First-principles data

| Compound | Symmetry | Case | Method | Atomic volume [Å3/atom] | experiment |
|---|---|---|---|---|---|
| TiSe2 | P63mc | +1.6% biaxial strain in the (0001) plane | DFT (LDA) | 21 | unstrained TiSe2 (P-3m1): volume 21.80 Å³/atom (diffraction) |
| rhombohedral Cd5S2Se3 | R3m, No. 160 | (0001)-plane biaxial strain: +0.5% | DFT-r2SCAN | 28 | - |